DFT results

tetragonal Ru3Pt2Ni [P4/mmm, tetragonal] | MACE-MPA-0 (machine-learned potential) | lowest optical phonon frequency at Γ (imaginary shown as negative) 84.41 cm^-1
rhombohedral In2PbBr6 [R3, rhombohedral] | r2SCAN+D3(BJ) | volume per atom 36 Å3/atom
β-indium monoselenide, ε_[1-100] = +1%, uniaxial | HSE06+D3 | calculated energy gap 1.2 eV; vs lab value: unstrained InSe (P63/mmc): band gap 1.34 eV (single crystal, 17 K, optical absorption edge)
hexagonal SrTe (strontium telluride) [P6_3/mmc, hexagonal] | DFT (r2SCAN) | volume per atom 38 Å3/atom
orthorhombic Hf4PdZn [Cmmm, orthorhombic] | DFT (PBEsol) | K_0 133 GPa
rhombohedral MgSnCl6 [R-3, rhombohedral] | r2SCAN+D3(BJ) (remark: without LO-TO splitting) | maximum zone-center phonon frequency (no LO-TO splitting) 317 cm^-1
tetragonal ScZr2MgN [P4/mmm, tetragonal], at the lattice parameters of ScZr2ZnN | hybrid DFT (HSE06) | lowest optical phonon frequency at Γ (imaginary shown as negative) 198.4 cm^-1
BaN3Cl [P21/m] | hybrid DFT (HSE06) | unit cell dimension a 5.605 Å | b-axis lattice constant 4.531 Å | unit cell dimension c 7.913 Å | theoretical density 3.619 g cm⁻³ | mean nearest-neighbour distance 1.918 Å | ∠(a, c) of the conventional cell 101.3 deg
orthorhombic Ca2Mg3InZn4 [C222, orthorhombic] | PET-OMAD-S (machine-learned potential) | highest Gamma-point phonon wavenumber of the calculated cell 269.8 cm^-1 | formation energy referenced to the I4/mmm phases of CaMg2Zn2 and CaIn2Zn2 -14.25 meV/atom
monoclinic YLuGe2O7 [C2, monoclinic] | DFT (PBEsol) | CBM effective mass 0.42 mₑ
orthorhombic WCoPt [Imm2, orthorhombic] | WC | calculated energy gap 0.0 eV
tetragonal Cu5AuAs2 [I4/mmm, tetragonal] | DFT (PBEsol) | CBM effective mass 0.32 mₑ
trigonal LaAl2Ge2 [P-3m1, trigonal] | hybrid DFT (HSE06) | lowest optical phonon frequency at Γ (imaginary shown as negative) 102.5 cm^-1
anatase titania [I4_1/amd, tetragonal] | hybrid DFT (HSE06) | calculated energy gap 3.6 eV; vs lab value: band gap 3.3 eV (anatase, 298 K, stated as direct)
cubic Laves phase HfNi2 | DFT (PBEsol) (remark: doubtful: two programs disagree under PBEsol) | bulk resistivity × MFP, directional mean 14.49 10⁻¹⁶ Ω m²
PdPt2TeS4Se [P1] | optB88-vdW (remark: doubtful: it includes the strain energy of another functional's geometry) | formation energy referenced to the R3 phases of Pt3TeS4Se and Pd3TeS4Se 3.631 meV/atom